Simulation summary

* Pb2MgSe2Te in Immm: r²SCAN crystal density 7.100 g/cm3, avg. NN distance rNN 2.957 Å, unit-cell parameter a 4.269 Å, lattice parameter b 6.109 Å, c-axis lattice parameter 12.99 Å, average Mg-site bond length (6 nearest neighbors) 2.910 Å
* BaMn4O8 in R-3m: GGA-PBEsol crystal density 4.689 g/cm3, avg. NN distance rNN 1.973 Å, unit-cell parameter a 5.628 Å, c-axis lattice parameter 18.79 Å, average Ba-site bond length (6 nearest neighbors) 2.657 Å [measured: BaMn4O8 (hollandite): density 4.9 g/cm³]
* TaSi3C4 in P3m1: GGA-PBE crystal density 5.675 g/cm3, avg. NN distance rNN 1.929 Å, unit-cell parameter a 3.151 Å, c-axis lattice parameter 10.66 Å, average Ta-site bond length (4 nearest neighbors) 2.079 Å
* NbNBr in P-3m1: PBE+D3(BJ) crystal density 5.993 g/cm3, avg. NN distance rNN 2.328 Å, unit-cell parameter a 3.217 Å, c-axis lattice parameter 23.11 Å, average first-shell bond length around the Nb site 2.262 Å
* Ti2Se3S in Cm: PBE+D3(BJ) crystal density 5.062 g/cm3, avg. NN distance rNN 2.471 Å, unit-cell parameter a 13.05 Å, lattice parameter b 3.444 Å, c-axis lattice parameter 5.979 Å, β (conventional cell) 117.1 deg
* MoWS2Se2 in P-6m2: PBE+D3(BJ) crystal density 7.512 g/cm3, avg. NN distance rNN 2.466 Å, unit-cell parameter a 3.209 Å, c-axis lattice parameter 12.44 Å, average W-site bond length (6 nearest neighbors) 2.420 Å
* AgInCl4 in R-3m: PBE+D3(BJ) crystal density 4.304 g/cm3, avg. NN distance rNN 2.472 Å, unit-cell parameter a 5.106 Å, c-axis lattice parameter 18.69 Å, average Ag-site bond length (2 nearest neighbors) 2.588 Å
* CoIrNi2Ge4 in Pm: GGA-PBEsol crystal density 10.01 g/cm3, avg. NN distance rNN 2.358 Å, unit-cell parameter a 5.313 Å, lattice parameter b 3.479 Å, c-axis lattice parameter 5.915 Å, β (conventional cell) 90.02 deg
* MoPt in P4/mmm: GGA-PBEsol crystal density 16.21 g/cm3, avg. NN distance rNN 2.700 Å, unit-cell parameter a 2.700 Å, c-axis lattice parameter 4.090 Å, average Mo-site bond length (12 nearest neighbors) 2.765 Å [measured: MoPt (phase not stated): density 15.7 g/cm³ (approximate)]
* zinc-blende SnC: GGA-PBEsol crystal density 6.811 g/cm3, avg. NN distance rNN 2.179 Å, unit-cell parameter a 5.033 Å, average Sn-site bond length (4 nearest neighbors) 2.179 Å
* Sn2PbSeTe2 in P-3m1: GGA-PBE crystal density 6.756 g/cm3, avg. NN distance rNN 3.141 Å, unit-cell parameter a 4.485 Å, c-axis lattice parameter 10.99 Å, average Pb-site bond length (6 nearest neighbors) 3.264 Å
* KMgAs in P4/nmm: GGA-PBEsol crystal density 2.909 g/cm3, avg. NN distance rNN 2.954 Å, unit-cell parameter a 4.524 Å, c-axis lattice parameter 7.715 Å, average As-site bond length (4 nearest neighbors) 2.712 Å [measured: a = 4.546, c = 7.716 Å]
* Ga7P4Sb3 in Cm, Cm configuration, 48% heteroatomic pairs: GGA-PBE crystal density 4.750 g/cm3, avg. NN distance rNN 2.446 Å, unit-cell parameter a 13.58 Å, lattice parameter b 4.107 Å, c-axis lattice parameter 12.31 Å, β (conventional cell) 95.68 deg
* KBiTe2 in R-3m: GGA-PBE crystal density 5.492 g/cm3, avg. NN distance rNN 3.283 Å, unit-cell parameter a 4.596 Å, c-axis lattice parameter 24.96 Å, average K-site bond length (6 nearest neighbors) 3.576 Å
* La2Si3O9 in P6_3/m: PBE+D3(BJ) crystal density 4.134 g/cm3, avg. NN distance rNN 1.738 Å, unit-cell parameter a 6.788 Å, c-axis lattice parameter 10.19 Å, average La-site bond length (3 nearest neighbors) 2.381 Å
* SnGe2Se3 in I4/mmm: GGA-PBE crystal density 5.656 g/cm3, avg. NN distance rNN 2.788 Å, unit-cell parameter a 4.107 Å, c-axis lattice parameter 17.44 Å, average Se-site bond length (6 nearest neighbors) 2.905 Å